Computed values

O4RuW in Cmmm, 1 + 1 superlattice; SCAN; theoretical band gap: 0.0 eV
Au2Ce2GeSi in P3m1, 1 + 1 superlattice; r2SCAN+SOC; theoretical band gap: 0.0 eV
Gd2KRbS2Se2 in Pm, 2 + 2 superlattice; LC-ωPBE (remark: doubtful: the k-points may have missed a band edge, or a crossing of bands); theoretical band gap: 7.3 eV
NbNi in Pmma; r2SCAN; theoretical band gap: 0.0 eV
LuBiO4 in C2/c; LDA (remark: doubtful: the result may owe much to the strain of another method's geometry); theoretical band gap: 0.7 eV
O2PbSn in Pbcm, 2 + 2 superlattice; GW (G₀W₀@r2SCAN); theoretical band gap: 2.0 eV
D023 Al3Zr in I4/mmm; WC; theoretical band gap: 0.0 eV; vs measured: band gap 0 eV (tetragonal, a metal, no gap)
Co2GeNb2Si in P21/m, 2 + 2 superlattice; BEEF-vdW; theoretical band gap: 0.0 eV
Ba2HgO4Zn in P2/m, 1 + 1 superlattice; HSE06; theoretical band gap: 3.8 eV
Cu3Au-type MnNi3; WC; theoretical band gap: 0.0 eV; vs measured: band gap 0 eV (ordered fcc, metallic, no gap)
CNO2Ti4 in P4/mmm, 2 + 2 superlattice; PBEsol; theoretical band gap: 0.0 eV
VSn in P6/mmm; LDA; theoretical band gap: 0.0 eV
Pt2Si in I4/mmm; HSE06; theoretical band gap: 0.0 eV
BaCaMg4Sb4 in Cmmm, 1 + 1 superlattice; PBE0; theoretical band gap: 1.3 eV
CdHgSe2 in P-4m2, 2 + 2 superlattice; r2SCANh; theoretical band gap: 0.6 eV
Ge2SeTe, ultrathin sheet, two layers, parallel, Se over a deeper Ge; HSE06; theoretical band gap: 0.0 eV
IO2SrY in I4mm; DD-r2SCANH; theoretical band gap: 5.1 eV
TaNbSe2S2 in Pm, 2 + 2 superlattice; HSE06+D3(BJ); theoretical band gap: 0.0 eV
Ge2LuY in Pbcm, 2 + 2 superlattice; HSE06; theoretical band gap: 0.0 eV
Cs2Cu2SSe in Amm2; PBE0; theoretical band gap: 3.5 eV
HgGeSe in Pmmn; HSE06; theoretical band gap: 0.0 eV
Cd2MgSe2Te in Imm2; evGW0@PBEsol; theoretical band gap: 1.8 eV
Bi2Ru3Ti2 in R3m; PBEsol+DMFT; theoretical band gap: 0.4 eV
MgSbSr in I4/mmm; r2SCAN; theoretical band gap: 0.0 eV
NSc in P42/mnm; B1WC; theoretical band gap: 3.2 eV; vs measured: NSc (Fm-3m): band gap 0.9 eV
Ca6GeO2Sn in P4/mmm, 1 + 1 superlattice; HSE12s; theoretical band gap: 0.4 eV
AuPd in Pm-3m, 1 + 1 superlattice; HSE06; theoretical band gap: 0.0 eV
FeMnP4W2 in P-6m2, 2 + 2 superlattice; WC; theoretical band gap: 0.0 eV
AgCuInSc in F-43m; HSE06; theoretical band gap: 0.0 eV
Cs2SnGeI6 in Fm-3m, 1 + 1 superlattice; HSE06@PBE (remark: doubtful: the k-mesh, or the interpolation on it, may be too coarse); theoretical band gap: 0.6 eV; vs measured: Cs2SnGeI6 (alloy, R3m): band gap 1.5 eV (film, optical absorption)
Cu3In in Pmmn; r2SCAN+SOC; theoretical band gap: 0.0 eV
InSe in Pnnm; HSE06; theoretical band gap: 1.6 eV; vs measured: InSe (phase not stated): band gap 1.19 eV (single crystal, 293 K)